Computed values

Compound; Symmetry; System; Method; Remark; Result; lab value
triclinic TiPtNi₃Al₅; P1; v_Ni× (next to 8 Al, 2 Ni and 2 Pt), 30 atoms per supercell, pure elements as reference; PET-OMat-S (machine-learned potential); -; formation energy 1.1 eV; -
tetragonal Ti₄RuPd; P4/mmm; -; PBEsol; without LO-TO splitting; highest zone-center phonon 331 cm-1; -
Ba2Ta2O7; C2/m; neutral O vacancy (site 3 of 3), 33-atom cell; optPBE-vdW; -; "computed widest gap near the Fermi level 2.558 eV; computed gap between filled and empty levels 1.873 eV"; -
rhombohedral KScS₂; R-3m; (11-20) surface plane, slab thickness = 9.5 Å; TASK; -; ionization potential 4.5 eV; -
tetragonal V₄CrMn₃; P4/mmm; (1 1 0) surface plane, slab thickness = 10.1 Å; PBEsol; -; computed band gap 0.0 eV; -
hexagonal Ti₆SnSb₂; P-62m; (10-10) surface plane, slab thickness = 18.6 Å; r2SCAN+SOC; -; work function 3.9 eV; -
monoclinic HfO₂; C2/m; -; r²SCAN; -; volume 14 Å³/atom; HfO2 (P21/c): volume 11.53 Å³/atom (diffraction)
monoclinic Sc₆ZnSe₅; C2/m; (0 1 0) surface plane, slab thickness = 11.4 Å; HISS; -; density of states within about 0.2 eV of the Fermi level 0.379 states/eV per atom; -
orthorhombic Al₃As₂Sb; Pmn2₁; -; PBEsol; without LO-TO splitting; highest zone-center phonon 367 cm-1; -
antifluorite Mg2Ge; Fm-3m; neutral Mg-on-Ge antisite, 24-atom cell; r²SCAN; -; "mean outward shift of the defect site's first shell of neighbours 0.070 Å; largest shift of a host atom 0.070 Å"; -
Ti12Al2SnPb; P3m1; -; HSE06; -; formation energy -0.2 eV/atom; -
hexagonal perovskite BaNiO₃; -; -; optB88-vdW; -; computed smallest direct gap 1.304 eV; -